VOF₂ (vanadium oxydifluoride) (Fdd2, no. 43) was studied in r2SCAN meta-GGA, where its ΔHf equals -2.96 eV atom⁻¹.
As measured, CoTiO3 (R-3) has a formation enthalpy of -1208 kJ/mol, or -2.503 eV/atom (298 K, Kubaschewski's thermochemical tables). Within r2SCAN+U+rVV10, ilmenite cobalt(II) titanate is found to have a ΔHf of -2.50 eV atom⁻¹.
Ba1 Cl1 O2 Sb1 (Cmcm, no. 63) was studied in r2SCAN+rVV10, where its ΔHf equals -2.39 eV atom⁻¹.
Within r2SCAN+rVV10, RbTaF₆ (rubidium hexafluorotantalate) (R3̄, no. 148) is found to have a ΔHf of -3.55 eV atom⁻¹.
In the lab, KIO2F2 (Pca21) shows a formation enthalpy of -876.6 kJ/mol (single crystal, 298 K). KIO₂F₂ (potassium difluoroiodate) (Pca2₁, no. 29) was studied in PBE0, where its ΔHf equals -1.43 eV atom⁻¹.
Cr1 Fe1 H2 O4 (Pm, no. 6) was studied in r2SCAN+rVV10, where its ΔHf equals -1.73 eV atom⁻¹.
Within DFT (PBE), I2 La2 Os1 (P3̄m1, no. 164) is found to have a ΔHf of -0.79 eV atom⁻¹.
Ba2(BO3)(NO3) (Pmn21) was studied in r2SCAN meta-GGA, where its ΔHf equals -2.15 eV atom⁻¹.
Within r2SCAN+rVV10, C2 Cl2 Sc2 Zr1 (R3̄m, no. 166) is found to have a ΔHf of -1.62 eV atom⁻¹.
Within r2SCAN+rVV10, ZnCN₂ (zinc cyanamide) (I4̄2d, no. 122) is found to have a ΔHf of -0.17 eV atom⁻¹.
Lu1 Ru1 Th1 (Pnma, no. 62) was studied in r2SCAN meta-GGA, where its ΔHf equals -0.44 eV atom⁻¹.
Within HSE06 hybrid DFT, Ba1 Bi1 K1 (P6̄2m, no. 189) is found to have a ΔHf of -0.79 eV atom⁻¹.